- TaMn2 Laves phase: PBE0 formation energy 0.14 eV/atom [lab value: formation enthalpy -43 kJ/mol, or -0.15 eV per atom (give or take 0.026, by direct synthesis calorimetry)]
- η-AuSn4 (Ccce, #68): OFR2 formation energy -0.04 eV/atom [lab value: AuSn4 (η, Aea2): formation enthalpy -38.7 kJ/mol, or -0.0802 eV/atom (273 K)]
- orthorhombic KY(TeO3)2 (Pnma, #62): r2SCAN+D3 formation energy -2.07 eV/atom
- tetragonal TlSe (I4/mcm): r2SCAN, corrected for spin-orbit coupling formation energy -0.34 eV/atom [lab value: formation enthalpy -61 kJ/mol (α, 298.15 K, electrochemical cell)]
- baddeleyite (zirconium oxide): BEEF-vdW formation energy -3.44 eV/atom [lab value: formation enthalpy -1101 kJ/mol (at 298.15 K)]
- orthorhombic Bi2I4O13 (P2_12_12_1, #19): GGA-PBEsol formation energy -0.68 eV/atom
- monoclinic diantimony pentoxide (C2/c, #15): HSE06+D3 formation energy -1.33 eV/atom [lab value: formation enthalpy -971.9 kJ/mol, or -1.439 eV/atom (298 K)]
- Ba4Ag3Ge20 (Pm-3n): r2SCAN0 formation energy -0.29 eV/atom
- monoclinic Pb3Bi(PO4)3 (Cc, #9): r2SCAN0 formation energy -2.09 eV/atom
- thiospinel CuV2S4: vdW-DF3-opt2 formation energy -0.85 eV/atom
- orthorhombic lithium indium sulfide: r2SCAN+D3 formation energy -1.14 eV/atom
- GdFeO3 (Pnma): r2SCAN+U formation energy -2.81 eV/atom [lab value: formation enthalpy -1370 kJ/mol (compiled experimental thermochemistry)]
- pyrite FeS2 (Pa-3): revPBE formation energy -0.38 eV/atom [lab value: formation enthalpy -178.2 kJ/mol (pyrite, 298.15 K)]
- rutile zinc difluoride: HSE formation energy -2.50 eV/atom [lab value: formation enthalpy -764.4 kJ/mol (298 K, fluorine bomb calorimetry)]
- body-centered tetragonal niobium dioxide (I4_1/a, #88): HSE06+D3 formation energy -2.61 eV/atom [lab value: formation enthalpy -796 kJ/mol (298 K, thermochemical tables)]
- Rb2Zn3(SeO3)4 (P21/c): GGA-PBEsol formation energy -1.26 eV/atom